Calculations on ErPdSb (F-43m) with BLYP yield a V/N of 24.8 Å³ per atom.

Calculations on K2Mg(CO3)2 (R-3m) (on the r2SCAN structure) with AFQMC (remark: in a supercell of 11 atoms, carried to the infinite crystal by the RPA) yield a V/N of 11.9 Å³ per atom.

Experiment gives Co2Si (Pnma) a volume of 10.89 Å³/atom (diffraction). With PBEsol, we obtain for orthorhombic dicobalt silicide a V/N of 10.3 Å³ per atom.

With LDA, we obtain for Heusler Co₂TiAl a V/N of 11.6 Å³ per atom.

Experiment gives CsSmCdSe3 (Cmcm) a volume of 31.66 Å³/atom (153 K, diffraction). Calculations on CsSmCdSe₃ (#63) with PBE+D3 yield a V/N of 31.7 Å³ per atom.

As measured, Zr3Au (Pm-3n) has a volume of 20.64 Å³/atom (diffraction). Calculations on A15 Zr₃Au with r²SCAN yield a V/N of 20.9 Å³ per atom.

Experimentally, Bi7O5F11 (C2) has a volume of 14.85 Å³/atom (293 K, diffraction). Calculations on Bi₇O₅F₁₁ (#5) with LAK yield a V/N of 15.3 Å³ per atom.

Experimentally, Sr2MgSi2O7 (P-421m) has a volume of 13.81 Å³/atom (293 K, diffraction). Calculations on Sr-åkermanite (Sr2MgSi2O7) (P-421m) with RPBE yield a V/N of 14.8 Å³ per atom.

As measured, IrSb3 (Im-3) has a volume of 24.76 Å³/atom (diffraction). Calculations on skutterudite iridium triantimonide with LDA yield a V/N of 24.5 Å³ per atom.

Experimentally, PbBiO2Cl (Cmcm) has a volume of 19.49 Å³/atom (diffraction). Calculations on PbBiO2Cl (Cmcm) with B3LYP yield a V/N of 21.1 Å³ per atom.

Measurements on Ba3P3O10Cl (Pca21) find a volume of 16.64 Å³/atom (293 K, diffraction). Calculations on Ba₃P₃O₁₀Cl (#29) with PBEsol yield a V/N of 16.4 Å³ per atom.

As measured, LaAg (Pm-3m) has a volume of 26.58 Å³/atom (diffraction). With r2SCAN+D3, we obtain for CsCl-type LaAg (#221) a V/N of 27.1 Å³ per atom.